Simulation summary

CsV2CTe2 (P4/mmm) was studied in r²SCAN, where its cell volume per atom equals 25 A^3/atom.
Within r²SCAN+rVV10, KPdSb₂ (R3m, No. 160) is found to have a cell volume per atom of 29 A^3/atom.
Within r²SCAN+rVV10, LaGeO₂(PO₄) (P1̄, No. 2) is found to have a cell volume per atom of 12 A^3/atom.
CoScZrO₅ (P1̄, No. 2) was studied in r²SCAN+U, where its cell volume per atom equals 11 A^3/atom.
Within r²SCAN, strontium peroxide (SrO₂) (P1, No. 1) is found to have a cell volume per atom of 15 A^3/atom. When SrO2 (I4/mmm) is measured, the volume is 13.76 Å³/atom (diffraction).
Within r²SCAN, ScTi2VRu8Ge3As (P4/mmm) (no spin) is found to have a cell volume per atom of 14 A^3/atom.
Within r²SCAN+rVV10, NiCo3S4 (R3m) is found to have a cell volume per atom of 13 A^3/atom.
SrCrCoPdP₃ (Pc, No. 7) was studied in r²SCAN, where its cell volume per atom equals 17 A^3/atom.